First-principles data

At the r2SCAN level, spinel Al2HgS4 shows a conduction-band density of states effective mass of 0.16 m0, a m*_e along the lightest axis of 0.17 m0, a largest principal value of the conduction-band effective mass tensor of 0.17 m0, an energy of the next band above the CBM at the same k-point, relative to the CBM of 0.39 eV, a hole DOS mass of 4.68 m0 and a hole effective mass in the lightest direction of 0.70 m0.

At the r2SCAN level, hexagonal cobalt monoantimonide (space group P6/mmm, No. 191) shows a calculated density of 8.83 g cm⁻³, an energy above the lowest-energy combination of other phases of 224 meV/atom, a cohesive energy of 3.51 eV atom⁻¹ and a DOS at the Fermi level of 0.35 per eV per atom. When CoSb (P63/mmc) is measured, the density is 8.8 g/cm³.

According to PBEsol, A15 triniobium tin (space group Pm-3n, No. 223) has a heat of formation of -0.21 eV atom⁻¹. Experimentally, NbSn0.3333 (alloy, Pm-3n) has a formation enthalpy of -21.59 kJ/mol, or -0.1678 eV/atom (298 K, Knudsen effusion mass spectrometry at high temperature).

At the a calculation of effective masses (r²SCAN on HSE06's structure, without spin-orbit coupling) level, NaYO2 (space group P63/mmc) shows an absolute VBM offset between spin channels of 0.00 eV.